compound  space group  case  theory  remark  result  measured
HfZrSnS₆  -  atomically thin sheet, ε_biax = -1.2% in plane  GGA-PBEsol  -  electron affinity (EA) 5.89 eV  -
MgCdZn₂O₄  Amm2  -2.4% biaxial strain parallel to (001)  MS2  -  theoretical band-gap energy 0.74 eV  -
Mg₂TiSiO₆  R3  -  GGA-PBE  -  lowest zone-centre optic mode frequency (negative when imaginary) 227.6 cm-1  -
RuCo  R3̄m  -  GGA-PBEsol  -  magnetic moment 0.00 μB/atom  -
zinc-blende cadmium monosulfide  -  under biaxial strain of +1.5% in the (111) plane, other dimensions fixed  GGA-PBEsol  doubtful  average high-frequency dielectric constant 6.567; n_avg (long-wavelength limit, mean over directions) 2.563  unstrained CdS (hawleyite, F-43m): refractive index = 2.5 (at 589 nm); unstrained CdS (zincblende, F-43m): electronic permittivity = 5.27
Na₂TiWO₆  P4/mmm  -  r²SCAN+rVV10  -  average DOS within approximately ±0.2 eV of the Fermi level 0.065 states/eV per atom  -
WTiS₂Se₂  P6̄m2  -  GFN1-xTB (tight binding)  -  V/N 17.6 Å3/atom  -
NbTiSSe₃  P3m1  pressurized to 3 GPa  DFT-LDA  -  theoretical band-gap energy 0.00 eV  -
GaP (gallium monophosphide)  -  -  r²SCAN  -  Hill-averaged Poisson ratio 0.236; empirically estimated Vickers hardness 8.672 GPa; longitudinal acoustic velocity (polycrystalline average) 6.338 km s⁻¹; aggregate shear-wave velocity V_S 3.727 km s⁻¹; Debye temperature (elastic) 451.4 K  Poisson's ratio = 0.244 (isotropic average of measured elastic constants), Knoop hardness = 964 kgf/mm² (zincblende), longitudinal speed of sound = 6.32 km/s (298 K), transverse speed of sound = 3.75 km/s, Debye temperature = 446 K (300 K)
SnGeC₁₄  P4̄2m  -  PET-OMat-S (machine-learned potential)  -  bulk modulus B 285 GPa  -
MgGeN₂ (magnesium germanium nitride)  P3m1  -  GW (G0W0 from PBE)  -  theoretical band-gap energy 1.28 eV  MgGeN2 (Pna21): band gap = 4.28 eV (film, optical transmittance)
NaAuO  Cmme  -  r²SCAN  without LO-TO splitting  top zone-centre optical mode 640 cm-1  -
YAlN₂  C2/m  -  PET-MAD-S 1.6 (machine-learned potential)  -  E_form -1.43 eV/atom  -
L12 Fe₃Pt  Pm3̄m  +1% strain applied along the [001] axis  GGA-PBEsol  -  ρ 12.19 g/cm3; mean NN distance 2.583 Å; minimum first-shell distance around Pt 2.583 Å; maximum first-shell bond length around platinum 2.601 Å; avg. transverse strain ε_T -0.385 %  -
CoVO₄  Cmmm  +0.5% biaxial strain parallel to (010)  CHGNet 0.3.0 (machine-learned potential)  -  V/N 10.1 Å3/atom  -
GeSi₂N₄  R3m  pressurized to 4 GPa  MACE-MPA-0 (machine-learned potential)  -  V/N 8.8 Å3/atom  -